First-principles data

zinc tin trioxide [R32], on the lattice of CdSnO3 by HSE06@PBE => calculated lowest direct bandgap 2.240 eV; vs lab value: unstrained ZnSnO3 (R-3): optical gap 3.7 eV (at an unstated temperature, by optical absorption)